{"compound": "monoclinic AgCdGaTe3", "space_group": "Cm", "system": "temperature: 300", "method": "Boltzmann equation in PET-OMat, on a structure that the potential relaxed and DFT didn't", "mean lattice thermal conductivity at 300 K by the Boltzmann equation in a learned potential [W/(m K)]": 1.74, "lattice thermal conductivity in its best direction at 300 K by the Boltzmann equation in a learned potential [W/(m K)]": 1.79, "lattice thermal conductivity in its worst direction at 300 K by the Boltzmann equation in a learned potential [W/(m K)]": 1.65, "ratio of the best direction's lattice thermal conductivity to the worst's at 300 K by the Boltzmann equation in a learned potential": 1.08, "mean lattice thermal conductivity with one isotope of each element at 300 K by the Boltzmann equation in a learned potential [W/(m K)]": 1.75, "mean width of the phonons, as a share of their frequency, at 300 K by the Boltzmann equation in a learned potential [%]": 3.69}
{"compound": "orthorhombic Ca2Pd3", "space_group": "Immm", "method": "r2SCAN", "product of λ and the phonons' mean square energy in r2SCAN, with any correction for spin-orbit coupling [meV²]": 32, "logarithmic mean energy of the phonons that couple in r2SCAN, with any correction for spin-orbit coupling [meV]": 11.6}
{"compound": "trigonal Ge3TeSe2", "space_group": "P-3m1", "method": "r²SCAN+rVV10", "volume [Å³/atom]": 25.6}
{"compound": "monoclinic Li4Co3Ti3Nb2O16", "space_group": "Cm", "method": "r²SCAN+U", "remark": "the magnetic order is undecided", "largest atomic moment [μB]": 2.58, "magnetisation [T]": 0.12, "lead of parallel spins over the best other order [meV per magnetic atom]": -9}
{"compound": "orthorhombic Dy3GaTe2", "space_group": "Immm", "method": "Boltzmann equation in r²SCAN", "remark": "without scattering by electrons; metallic, and in good metals electrons carry most of the heat; the lattice part leaves out scattering by electrons, so may be too high", "ratio of the best direction's lattice thermal conductivity to the worst's at 300 K by the Boltzmann equation in r2SCAN": 1.26, "lattice thermal conductivity in its worst direction at 300 K by the Boltzmann equation in r2SCAN [W/(m K)]": 9.01, "mean lattice thermal conductivity at 300 K by the Boltzmann equation in r2SCAN [W/(m K)]": 10.25}
{"compound": "monoclinic Sb2TeS2", "space_group": "C2/m", "method": "r²SCAN+rVV10", "density [g/cm³]": 4.98, "energy above competing phases [meV/atom]": 34, "cohesive energy [eV/atom]": 3.05}
{"compound": "orthorhombic Cu2NiO3", "space_group": "Pmmn", "method": "r²SCAN+U", "formation energy [eV/atom]": -0.93}
{"compound": "SrAl2O4", "space_group": "P63", "method": "HSE06", "calculated least direct gap [eV]": 5.83, "observed": "SrAl2O4 (P21): optical gap 6.5 eV (onset of fundamental absorption in VUV spectra)"}
{"compound": "triclinic CaHfGeO5", "space_group": "P-1", "system": "no spin", "method": "r2SCAN", "formation energy [eV/atom]": -3.01}
{"compound": "Fe2O(PO4)", "space_group": "C2/c", "method": "r²SCAN+U", "remark": "without LO-TO splitting", "highest zone-center phonon [cm-1]": 1081}
{"compound": "trigonal Fe7Ni2 (10-10)", "space_group": "P-3m1", "method": "r2SCAN", "surface energy [J/m2]": 2.55}
{"compound": "HgCdTeS", "space_group": "R3m", "method": "HSE06+D3", "magnetic moment [μB/atom]": 0.00}
{"compound": "orthorhombic black phosphorus", "method": "r2SCAN", "formation energy [eV/atom]": 0.00, "observed": "P (phase not stated): formation enthalpy -4.2 kcal/mol (relative to solid P4)"}
{"compound": "trigonal Ca9Bi3N2", "space_group": "P-3m1", "method": "r2SCAN", "mean ε2 of the transitions between bands from 800 to 2500 nm": 5.6, "mean absorption of a small sphere in water from 700 to 1350 nm [μm² per μm³]": 5.7, "mean absorption of a small sphere in water from 400 to 700 nm [μm² per μm³]": 8.2}
{"compound": "orthorhombic ordered Ta0.5Nb0.5B", "space_group": "Amm2", "method": "r2SCAN", "calculated band gap [eV]": 0.00}
{"compound": "orthorhombic Zn2WO4", "space_group": "Imm2", "system": "gap: G0W0, wavelength: 248, thickness: 500", "method": "G0W0@r²SCAN", "calculated band gap by G0W0 to which the spectrum is moved [eV]": 1.87}
{"compound": "Ti2SiC MAX phase", "method": "r2SCAN", "formation energy [eV/atom]": -0.86}
{"compound": "olivine-type Mg2SnSe4", "system": "gap: HSE06, wavelength: 532, thickness: 500", "method": "r²SCAN with independent particles and HSE06's gap, at long wavelengths", "long-wave refractive index by independent particles": 2.50, "long-wave birefringence by independent particles": 0.187}
{"compound": "CuCd2AlTe4", "space_group": "I-42m", "method": "Boltzmann equation in r²SCAN+rVV10", "share of the lattice thermal conductivity that is tunnelling between modes at 300 K by the Boltzmann equation in r2SCAN [%]": 2.15, "ratio of the best direction's lattice thermal conductivity to the worst's at 300 K by the Boltzmann equation in r2SCAN": 1.26, "lattice thermal conductivity in its worst direction at 300 K by the Boltzmann equation in r2SCAN [W/(m K)]": 3.62, "mean width of the phonons, as a share of their frequency, at 300 K by the Boltzmann equation in r2SCAN [%]": 1.72, "mean lattice thermal conductivity at 300 K by the Boltzmann equation in r2SCAN [W/(m K)]": 4.24}
{"compound": "tetragonal Zr5Si3 (321)", "space_group": "I4/mcm", "method": "r2SCAN", "surface energy [J/m2]": 1.96}
{"compound": "rhombohedral Ca2Rh3Si", "space_group": "R-3m", "method": "r²SCAN, from the optical spectrum", "plasma energy of the free electrons [eV]": 4.28}
{"compound": "rhombohedral CdBe3S4", "space_group": "R3m", "method": "HSE06", "calculated least direct gap [eV]": 3.07, "calculated band gap with spin-orbit coupling [eV]": 2.88, "density [g/cm³]": 3.32, "energy above competing phases [meV/atom]": 123}
{"compound": "tetragonal TiMnSb", "space_group": "P4/nmm", "method": "r2SCAN", "magnetic moment [μB/atom]": 0.00}
{"compound": "triclinic Sr4SnN4 (110)", "space_group": "P-1", "method": "r²SCAN+U", "remark": "perhaps lowered by a distortion", "surface energy [J/m2]": 0.82}